formula & space group & system & functional & remark & result & measured \\
\hline
RbOs2O6 β-pyrochlore & - & - & r²SCAN & - & plasmonic quality factor −ε_1/ε_2 at 633 nm 0.83; reflectance R at λ = 633 nm 52 %; color coordinate difference a* − b* 23.2 & - \\
PdTeCl2 & #2 & - & r²SCAN+rVV10 & - & density 5.22 g/cm³; energy relative to the most stable decomposition products 4 meV atom⁻¹; cohesion energy 3.05 eV atom⁻¹ & - \\
InSbSe4 & #10 & - & optB86b-vdW & - & formation enthalpy -0.2 eV atom⁻¹ & - \\
Sr6LaMn(BO3)6 & P-1 & - & r²SCAN+U & the magnetic order is undecided & magnetic moment per atom 0.1 Bohr magnetons per atom & - \\
SrZnO2 (strontium zinc oxide) & #62 & - & r²SCAN & - & shear modulus 55 GPa; elastic modulus (E) 139 GPa & - \\
CuNi3O6 & Cmmm & (130) surface & r²SCAN & - & γ_surf 1.7 J/m^2 & - \\
TiAl3C3 (titanium aluminum carbide) & #194 & wavelength: 633, thickness: 10 & r²SCAN, from the optical spectrum & - & conduction-electron plasma energy 3.74 eV & - \\
Ho2MgTiO6 (holmium magnesium titanium oxide) & #14 & - & Boltzmann equation in the hybrid HSE06 & - & coherence fraction κ_C/κ_L at 300 K (HSE06, BTE) 11.34 %; lattice thermal conductivity anisotropy ratio κ_max/κ_min at 300 K (BTE, HSE06) 1.10; lowest principal lattice thermal conductivity κ_lat at T = 300 K with the HSE06 hybrid functional 4.21 W/mK; average phonon linewidth-to-frequency ratio at 300 K from the Boltzmann transport equation with HSE06 2.73 %; orientationally averaged κ_ph at T = 300 K from the BTE with HSE06 force constants 4.48 W/mK & - \\
KGaTe2 & I-42d & - & HSE06 & - & magnetic moment per atom 0.0 Bohr magnetons per atom & - \\
Sr-Ag-Cd compound SrAg4Cd & #187 & (20-21)-oriented surface & GGA-PBEsol & - & γ_surf 0.9 J/m^2 & - \\
PrRu2Ge2 & I4/mmm & - & r²SCAN+rVV10 & - & current spin polarisation (positive for majority spin) 0.00 %; √⟨v_F²⟩ 5.97 10⁵ m/s; min. plasma freq. over all directions 3.67 eV; ρλ product 15.1 10⁻¹⁶ Ω m²; ρλ along the best axis 9.8 10⁻¹⁶ Ω m²; resistivity–mean free path product along the least favorable axis 20.7 10⁻¹⁶ Ω m² & - \\
Zr2AsTe & #160 & (01-12)-oriented surface & r²SCAN & - & γ_surf 0.8 J/m^2 & - \\
ZnAlPS & R3m & - & r²SCAN+rVV10 & - & shear modulus 44 GPa; elastic modulus (E) 112 GPa & - \\
In2TeSe4 & #87 & - & AMSET without the carriers' screening of phonons (r²SCAN's bands fitted to HSE06's, with spin-orbit coupling) & - & POP share of the total electron scattering rate at 600 K (pure crystal) 97 %; best-to-worst-axis S²σ ratio at 600 K from AMSET, at the electron concentration that maximizes the best-axis S²σ 1.3; maximum n-type power factor along the best axis at 600 K (AMSET) 13.1 μW/(cm K²); AMSET n-type conductivity at 600 K for n = 10¹⁹ cm⁻³ 73 S/cm; electron mobility at n = 10¹⁹ cm⁻³ and 600 K (AMSET) 46 cm²/(V s) & - \\
rock-salt LiH & - & - & r²SCAN & - & lattice contribution to the thermal conductivity at 300 K, maximized over direction (Boltzmann equation, r2SCAN functional) 22.56 W/mK; κ_L(isotopically pure)/κ_L(natural) − 1 (r2SCAN, 300 K) 19.4 % & - \\
Co3S8 (cobalt sulfide) & #148 & - & Meep, on r²SCAN & - & wire-grid polarizer extinction ratio at 193 nm 23.3 dB; wire-grid polarizer transmittance at 193 nm 29 % & - \\
AgP2 (silver phosphide) & #14 & - & r²SCAN & - & lattice contribution to the thermal conductivity at 300 K, maximized over direction (Boltzmann equation, r2SCAN functional) 1.58 W/mK & - \\
Sn2O3 & R-3 & temperature: 300, carriers: holes, doping: 19 & strained cells' stresses (r²SCAN+rVV10) & - & longitudinal (P-wave) modulus fed into AMSET 71 GPa & - \\
TiGe7O16 & Immm & - & HSE06, of the electrons alone, at long wavelengths & - & double refraction 0.114; index of refraction 2.026 & - \\
B2AsP & I-42d & (102) surface & r²SCAN & - & γ_surf 1.8 J/m^2 & - \\
rhombohedral perovskite LaAlO3 & - & - & r²SCANh & - & calculated minimum direct energy gap 5.26 eV; calculated E_gap with SO coupling 5.21 eV; density 6.56 g/cm³; energy relative to the most stable decomposition products -73 meV atom⁻¹ & band gap = 5.6 eV (perovskite), band gap = 5.6 eV (single crystal, optical measurement), density = 6.532 g/cm³ (perovskite, from unit-cell volume) \\
InSbTe3 & #160 & - & r²SCAN+rVV10 & without LO-TO splitting & highest Γ-point phonon frequency 169 1/cm & - \\
beta-Al2TiO5 & - & - & r²SCAN & - & bulk modulus B_0 203 GPa & - \\
ZnIn2GeP4 & #121 & - & Boltzmann equation in r²SCAN+rVV10 & - & ratio of coherence conductivity κ_c to total lattice thermal conductivity κ_L at 300 K (BTE with the r2SCAN functional) 0.26 %; r2SCAN Boltzmann-transport lattice thermal conductivity anisotropy (highest/lowest direction) at 300 K 1.04; κ_lat along the lowest-conductivity axis (T = 300 K, BTE, r²SCAN) 28.17 W/mK; ⟨Γ/ω⟩ (phonon BTE, r2SCAN, 300 K) 0.50 %; directionally averaged lattice thermal conductivity κ_L at 300 K from the r2SCAN phonon BTE 29.02 W/mK; average κ_lat (r2SCAN+vdW, 300 K, grain size 20 nm) 3.67 W/mK & - \\